Computed values

## BeTe in F-43m
revPBE+D3 results
bulk modulus: 64 GPa
experimental value: bulk modulus 66.8 GPa (zinc blende (B3), powder, 300 K)

## PbBrF in P4/nmm
HSE06+D3, on the crystal relaxed again in that results
remark: relaxed again to a c axis 7% shorter than its ground state's
bulk modulus: 50 GPa

## hcp Ru in P63/mmc
r²SCAN+rVV10 results
bulk modulus: 350 GPa
experimental value: bulk modulus 321 GPa

## auricupride (Cu3Au)
r²SCAN+D4 results
bulk modulus: 168 GPa
experimental value: bulk modulus 152 GPa

## rock-salt tantalum carbide in Fm-3m, No. 225
OFR2 results
bulk modulus: 337 GPa
experimental value: bulk modulus 330 GPa

## cubic Ni3Si (trinickel silicide) in Pm-3m, No. 221
HSE06 results
bulk modulus: 235 GPa

## half-Heusler hafnium nickel tin
PBE results
bulk modulus: 127 GPa

## orthorhombic CaAl2Si2O7(OH)2·H2O in Cmcm, No. 63
PET-OMat, Reuss's bound at 300 K, on a structure that the potential relaxed and DFT didn't results
bulk modulus: 110 GPa